Simulation summary

With r²SCAN, we obtain for Ca2AgIn8 (P4/mmm) a volume of 25.3 Å³/atom. With r²SCAN+rVV10, we obtain for orthorhombic BrCaCl₃Rb₂ (Immm) a volume of 34.6 Å³/atom. Calculations on tetragonal Pd₂Ti (I4/mmm) with r²SCAN yield a volume of 15.2 Å³/atom. Calculations on EuAuIn (Pnma) with r²SCAN yield a volume of 25.1 Å³/atom. Experimentally, it has a volume of 25.03 Å³/atom (diffraction). Calculations on triclinic Mn₁₇Sc₂ (P1) with r²SCAN yield a volume of 15.6 Å³/atom. Calculations on BaIn6Bi2 (P4/mmm) with r²SCAN+rVV10 yield a volume of 30.4 Å³/atom. Calculations on hexagonal AlCu₃ (P6₃/mmc) with r²SCAN yield a volume of 12.1 Å³/atom. With r²SCAN, we obtain for tetragonal Mn₂Nb₃Zn (P4/mmm) a volume of 14.8 Å³/atom. With r²SCAN, we obtain for SrPd4As2 (Cmmm) a volume of 18.6 Å³/atom. Calculations on tetragonal La₄Sc (I4/mmm) with r²SCAN yield a volume of 35.5 Å³/atom. Calculations on tetragonal Nb₂Pd₉Zr (I4/mmm) with r²SCAN yield a volume of 15.5 Å³/atom. Calculations on monoclinic F₆InLi₃ (P2₁/c) with r²SCAN yield a volume of 10.6 Å³/atom. With r²SCAN, we obtain for orthorhombic Ge₅InLa₁₂ (Immm) a volume of 31.4 Å³/atom. With r²SCAN, we obtain for Pt2InSb (P-6m2) a volume of 20.4 Å³/atom. With r²SCAN, we obtain for tetragonal Al₄Pt₃RhY₂ (P-4m2) a volume of 18.1 Å³/atom. Calculations on rhombohedral Mg₃Ni₈Zr (R3m) with r²SCAN yield a volume of 13.0 Å³/atom. With r²SCAN, we obtain for monoclinic Ca₈In₂Sn (C2/m) a volume of 33.3 Å³/atom. With r²SCAN, we obtain for orthorhombic NbPd₂ScSn₂ (Pmn2₁) a volume of 20.6 Å³/atom. Calculations on cubic AcNp₃O₁₂Rb₄ (Im-3m) with r²SCAN yield a volume of 17.0 Å³/atom. Calculations on tetragonal AlBa₈ (I4/mmm) with r²SCAN yield a volume of 58.4 Å³/atom. With r²SCAN+rVV10, we obtain for monoclinic C₅H₁₂ClNO (P2₁/c) a volume of 8.2 Å³/atom. In the lab, it shows a volume of 8.64 Å³/atom (100 K, diffraction). With r²SCAN+rVV10, we obtain for KBCl4 (P21/m) a volume of 26.4 Å³/atom. Calculations on tetragonal GaNb₁₄Ta (P4/mmm) with r²SCAN yield a volume of 17.9 Å³/atom. Calculations on monoclinic Nd₂Rb₃S₆Tb (C2/m) with r²SCAN+rVV10 yield a volume of 28.4 Å³/atom. With r²SCAN, we obtain for Fe3Rh12Al (P4/mmm) a volume of 13.5 Å³/atom. Calculations on Ba3Zn (Cmcm) with r²SCAN+rVV10 yield a volume of 48.1 Å³/atom. Calculations on Li4AgGe (Cmcm) with r²SCAN yield a volume of 14.9 Å³/atom. Calculations on tetragonal In₄MgRu (I4/mcm) with r²SCAN yield a volume of 21.7 Å³/atom. With r²SCAN, we obtain for monoclinic F₅LiSi (C2/c) a volume of 12.5 Å³/atom. Calculations on tetragonal Al₃PtSr (I4mm) with r²SCAN yield a volume of 20.8 Å³/atom. Calculations on Na2PuHf2Se6 (C2/m) with r²SCAN+rVV10 yield a volume of 25.3 Å³/atom. With r²SCAN, we obtain for tetragonal CrMo₄Si₃ (I4/mcm) a volume of 13.8 Å³/atom.